BP (boron phosphide) in R-3m | DFT (PBEsol) | volume 11.6 Å^3/atom; vs observed: BP (F-43m): volume = 11.68 Å³/atom (diffraction)
Sn2MgS3 in Immm | PET-OMAD-S (machine-learned potential) | volume 21.8 Å^3/atom